Computed values

- RbLi2BrCl2 (Immm), -0.8% uniaxial strain along [010]: HSE (remark: doubtful) hole mass (harmonic mean over directions) 1.505 m_e
- AlNa$_2$BO$_4$ (#82): RPA@r2SCAN energy of formation -2.65 eV per atom
- MgNi$_{12}$Si$_3$ (#123): HSE density of states within about 0.4 eV of the Fermi level 0.218 states/eV per atom, spin polarisation near the Fermi level 23.53 %, largest spin moment on one atom 0.714 μB
- PtBaTeO$_6$ (#149): rMGGAC (remark: doubtful) hole mass (harmonic mean over directions) 5.210 m_e
- Al$_3$CoW$_2$ (#166): DFT-LDA density of states within about 0.2 eV of the Fermi level 0.307 states/eV per atom
- Ni$_3$Zn (#139): TM density of states within about 0.2 eV of the Fermi level 1.054 states/eV per atom, mean Fermi velocity 2.242 10⁵ m/s, spin polarisation near the Fermi level -63.98 %, largest spin moment on one atom 0.549 μB
- Mo3S4 (R-3), at 9 GPa: non-SCC DFTB+LJ (tight binding) calculated band gap 0.00 eV [expt.: Mo3S4 (Mo6PbS8 type, R-3) at ambient pressure: band gap 0 eV (a metal, no gap)]
- Ca2ScNbO6 (Fm-3m): r²SCAN (remark: doubtful) hole mass (harmonic mean over directions) 1.298 m_e
- RuTlNaF$_6$ (#216): SevenNet-l3i5 (machine-learned potential) energy of formation -2.01 eV per atom
- ScYLa$_2$O$_6$ (#14), +1.6% biaxial strain parallel to (001): HSE calculated band gap 6.01 eV
- M'-LuTaO4 (P2/c), +2% biaxial strain in the (100) plane, other dimensions held: HSE calculated smallest direct gap 6.038 eV
- FeMoCo16 (C2/m): GGA-PBEsol net moment 1.35 μB per atom
- AsAl3N3Sb (Cm), on the lattice of InAl3N3Sb: r²SCAN density of states within about 0.2 eV of the Fermi level 0.086 states/eV per atom
- YGe (#194), initialized in the NiAs-type phase: PET-OMAD-S (machine-learned potential) energy of formation -0.58 eV per atom
- Ca$_3$GeO (#74), -1% uniaxial strain parallel to [100]: r2SCAN+D3(BJ)-ATM calculated smallest direct gap 0.336 eV [expt.: unstrained Ca3GeO (Imma): band gap 0.8 eV (powder, diffuse reflectance)]
- In$_2$B$_2$NAs$_3$ (#38): r²SCAN energy of formation 0.18 eV per atom